Simulation summary

dipotassium peroxide (I4$_{1}$/acd) was studied in GGA-PBE, where its average volume per atom equals 20.0 Å³ per atom. Measurements on K2O2 (Cmce) find a volume of 19.10 Å³/atom (diffraction).

ZrLa$_{3}$As$_{5}$ (P6$_{3}$/mcm) was studied in GGA-PBE, where its average volume per atom equals 24.2 Å³ per atom.

Within r²SCAN, Pt$_{4}$RhCe$_{2}$Si$_{3}$ (P4/nmm) is found to have an average volume per atom of 17.9 Å³ per atom.

V$_{3}$SeBr$_{7}$ (Cm) was studied in r2SCAN+U+rVV10, where its average volume per atom equals 26.0 Å³ per atom.

NaLi2BeAlS4 (C2) was studied in r2SCANh, where its average volume per atom equals 19.0 Å³ per atom.

AuCuPdLi (P4/nmm) was studied in r²SCAN, where its average volume per atom equals 13.7 Å³ per atom.

NiMnAs (P4/nmm) was studied in r2SCAN+rVV10, where its average volume per atom equals 13.8 Å³ per atom.

Within r²SCAN, AgCsBr$_{3}$ (I4/mmm) is found to have an average volume per atom of 32.4 Å³ per atom.